Compound, Space group, Case, Functional, Average volume per atom [Å3/atom], observed
Ag8B3C, Pm-3m, -, r²SCAN, 14.6, -
YSbO4, "Cmmm, #65", -, LDA, 12.8, -
Cu2NiSnO4, P2/m, -, revPBE0, 12.4, -
MgCd3S2Se2, "R3m, #160", -, MACE-MPA-0 (machine-learned potential), 27.4, -
Mn6N, P-31m, -1.6% biaxial strain in the (0001) plane, SevenNet-l3i5 (machine-learned potential), 10.2, -
Hf2ZrCN2, "P3m1, #156", under uniaxial strain of +3% in the [11-20] direction, SCAN+rVV10, 12.1, -
K2Li4LaAcAs4, C2/m, +1% biaxial strain in the (001) plane, PBEsol, 25.0, -
Mg2OS, Pmmn, -, PBEsol, 13.8, -
Sr2ZnSeO6, "Fm-3m, #225", -, PBEsol, 11.5, -
Cs3RbPd2Te4, "C2, #5", at 4 GPa, r²SCAN, 33.5, -
YWF6, "Fm-3m, #225", -, OFR2, 18.5, -
Ti4MoPt, "P4/mmm, #123", -, EAM (force field), 16.9, -
In6P3Sb2As, C2/m, -, HSE06, 23.4, -
TaRu3Al2, "Cmmm, #65", -, rev-vdW-DF2, 14.3, -
InSbO3, "R3m, #160", -, MACE-MPA-0 (machine-learned potential), 16.6, -
Cs2KNaOI2, "Immm, #71", -, MACE-MPA-0 (machine-learned potential), 38.1, -
MgAl2O4 spinel, "Fd-3m, #227", under uniaxial strain of -1.2% in the [111] direction, LDA, 9.2, unstrained MgAl2O4 (Fd-3m): volume = 9.45 Å³/atom (diffraction)
ScTi2N3, "Immm, #71", -, r²SCAN, 10.0, -
Hf3Se2, "I4/mmm, #139", -, rVV10, 22.0, -
Hf3NbC4, "Cmmm, #65", -, MACE-MPA-0 (machine-learned potential), 12.2, -
Hg3ZnSTe3, R3m, +1.2% biaxial strain in the (11-20) plane, PBEsol, 30.6, -
MgAgSe2O6, "C2/m, #12", -, HSE12, 14.8, -
CaNi3ZnAl, P2/m, -1.5% uniaxial strain along [100], BEEF-vdW, 15.4, -
NbRu5, "Cmmm, #65", -, r2SCAN+rVV10, 14.2, -